Calculated properties

| crystal | space group | theory | result | experimental value |
|---|---|---|---|---|
| RbNbBr₃ | P6₃/mmc | r2SCAN+rVV10 | largest local moment 1.62 μ_B; magnetisation μ0M 0.00 T; energy change from FM to the most stable non-FM ordering -198 meV per magnetic atom | - |
| high-pressure lithium cobalt phosphate | - | r2SCANh | cell volume per atom 9.7 Å3/atom | LiCoPO4 (Pnma): volume 10.17 Å³/atom (298 K, diffraction) |